Relaxed structures from a DFT study of Ni on Hf's site in HfO2 (P42/nmc)

They can include metastable forms and reference structures, such as a clean host or a free molecule. Learned potentials proposed many of the starting structures, and made any amorphous part.

A periodic cell (Hf19NiO40, charge +1, net moment 3 μB), relaxed in DD-RSH-CAM with forces of up to 0.14 eV/Å left:
60
Lattice="3.5764 7.1528 -5.2019 3.5764 7.1528 5.2019 7.1528 -3.5764 -5.2019" pbc="T T T"
O 9.751 2.687 -8.008
O 8.133 4.572 -7.525
Hf 6.342 4.401 -6.451
Hf 10.002 4.365 -6.525
Hf 9.885 7.909 -6.305
O 6.455 6.238 -5.495
O 6.177 2.619 -5.393
O 9.993 2.636 -5.423
O 13.347 9.943 -5.382
O 9.943 6.068 -5.323
O 8.055 4.316 -4.963
O 4.487 4.557 -4.943
O 8.124 0.872 -4.845
O 11.618 8.028 -4.784
O 8.292 7.981 -4.734
Hf 4.434 2.763 -3.958
Hf 8.128 6.093 -4
Hf 11.576 9.941 -3.972
Hf 8.136 -0.988 -3.9
Hf 4.328 6.314 -3.865
Hf 8.007 2.601 -3.77
Hf 11.651 6.224 -3.821
Hf 8.067 9.812 -3.795
Hf 4.642 -0.862 -3.69
O 6.288 6.232 -2.947
O 6.243 10.216 -2.934
O 2.735 2.548 -2.844
O 9.851 2.682 -2.803
O 6.169 2.76 -2.838
O 9.749 6.296 -2.756
O 9.932 9.836 -2.768
O 6.446 -0.842 -2.72
O 4.527 8.014 -2.46
O 8.046 4.417 -2.367
O 4.399 4.493 -2.361
O 8.148 11.709 -2.298
O 4.567 0.75 -2.178
O 8.015 1.153 -2.15
O 11.629 7.824 -2.199
O 7.921 8.379 -2.163
O 6.328 6.361 -1.543
Hf 2.671 0.85 -1.374
Hf 6.209 4.25 -1.337
Hf 9.793 4.541 -1.3
Hf 9.758 8.02 -1.284
Hf 6.302 11.676 -1.323
Hf 2.658 4.423 -1.234
Ni 6.411 8.206 -0.989
O 6.305 9.913 -0.255
O 2.874 2.623 -0.241
O 6.333 2.611 -0.193
O 9.84 6.254 -0.13
O 0.989 0.866 0.176
O 4.769 7.942 0.224
O 4.756 4.532 0.28
O 7.837 4.624 0.253
O 7.894 7.964 0.343
Hf 4.424 6.236 1.363
O 6.285 6.391 2.203
O 4.403 8.091 2.84

A periodic cell (Hf19NiO40, charge -4), relaxed in DD-RSH-CAM with forces of up to 0.13 eV/Å left:
60
Lattice="3.5764 7.1528 -5.2019 3.5764 7.1528 5.2019 7.1528 -3.5764 -5.2019" pbc="T T T"
O 9.756 2.658 -8.016
O 8.09 4.67 -7.361
Hf 10.01 4.532 -6.592
Hf 6.354 4.448 -6.334
O 9.612 2.79 -5.499
O 6.367 6.317 -5.479
O 9.627 6.255 -5.535
O 6.394 2.646 -5.396
O 13.352 9.611 -5.434
O 4.605 4.459 -4.988
O 7.975 8.238 -4.938
O 8.03 0.899 -4.825
O 11.189 8.004 -4.752
O 7.82 4.495 -4.678
Hf 8.04 -1.076 -4.091
Hf 4.417 2.616 -4.071
Hf 7.975 6.398 -3.967
Hf 11.561 6.155 -3.895
Hf 11.635 9.771 -3.944
Hf 7.989 2.681 -3.769
Hf 4.425 6.218 -3.838
Hf 8.158 9.903 -3.742
O 6.203 10.221 -3.192
O 6.387 -0.819 -2.887
O 9.897 2.655 -2.905
O 6.233 5.981 -2.923
O 9.698 6.015 -2.937
O 6.081 2.67 -2.839
O 9.964 9.915 -2.737
O 4.451 8.001 -2.606
O 4.259 4.453 -2.369
O 8.132 8.033 -2.436
O 8.227 11.746 -2.431
O 4.497 0.762 -2.255
O 11.589 7.888 -2.3
O 8.033 1.162 -2.13
O 7.963 4.151 -2.059
Hf 6.392 11.559 -1.501
Hf 2.661 0.885 -1.405
Hf 6.075 4.509 -1.39
Hf 9.816 4.348 -1.298
Ni 7.009 8.944 -1.276
Hf 6.249 0.969 -1.244
Hf 2.546 4.564 -1.172
Hf 9.805 8.041 -1.219
O 2.371 2.652 -0.498
O 10.075 6.191 -0.42
O 5.988 10.04 -0.231
O 6.252 2.842 -0.147
O 6.326 5.95 -0.03
O 0.849 0.684 0.11
O 4.238 4.463 0.217
O 4.28 8.014 0.217
O 8.402 7.896 0.422
O 8.473 4.444 0.495
Hf 4.568 6.275 1.256
Hf 8.036 6.205 1.438
O 6.271 9.532 2.156
O 6.25 6.396 2.372
O 4.428 8.013 2.786

A periodic cell (Hf19NiO40, charge -4), relaxed in DD-RSH-CAM with forces of up to 0.13 eV/Å left:
60
Lattice="3.5764 7.1528 -5.2019 3.5764 7.1528 5.2019 7.1528 -3.5764 -5.2019" pbc="T T T"
O 9.748 2.625 -8.024
O 8.075 4.629 -7.42
Hf 9.977 4.513 -6.576
Hf 6.354 4.413 -6.35
O 9.599 6.263 -5.581
O 9.631 2.772 -5.506
O 6.365 6.307 -5.513
O 6.399 2.615 -5.368
O 13.333 9.626 -5.423
O 4.6 4.466 -4.978
O 7.991 8.24 -5.014
O 8.109 0.885 -4.76
O 7.838 4.469 -4.728
O 11.112 8.025 -4.689
Hf 8.046 -1.073 -4.055
Hf 4.423 2.644 -4.016
Hf 8.006 6.388 -4.033
Hf 11.641 9.824 -3.953
Hf 11.588 6.181 -3.864
Hf 8.022 2.678 -3.759
Hf 4.424 6.231 -3.826
Hf 8.156 9.899 -3.742
O 2.705 2.471 -2.956
O 9.7 5.907 -2.972
O 6.259 5.978 -2.966
O 6.227 10.085 -3.046
O 6.363 -0.821 -2.929
O 9.911 2.663 -2.887
O 6.108 2.661 -2.835
O 9.968 9.898 -2.726
O 4.425 7.981 -2.571
O 8.204 7.951 -2.557
O 8.237 11.774 -2.431
O 4.516 0.806 -2.338
O 4.297 4.47 -2.345
O 11.568 7.843 -2.244
O 8.052 1.136 -2.088
O 7.977 4.132 -2.082
Hf 6.423 11.571 -1.452
Hf 2.709 0.889 -1.404
Hf 6.117 4.527 -1.402
Hf 9.829 4.389 -1.319
Hf 9.772 8.076 -1.264
Ni 6.962 8.84 -1.313
Hf 6.249 1.002 -1.23
Hf 2.556 4.522 -1.156
O 2.4 2.625 -0.417
O 10.017 6.245 -0.406
O 6.247 2.872 -0.151
O 6.284 5.965 -0.06
O 5.982 10.091 -0.144
O 0.814 0.705 0.138
O 4.263 8.041 0.241
O 4.197 4.455 0.265
O 8.199 7.968 0.29
O 8.435 4.474 0.439
Hf 4.571 6.287 1.254
Hf 8.048 6.244 1.383
O 6.282 6.42 2.333
O 4.47 8.018 2.811
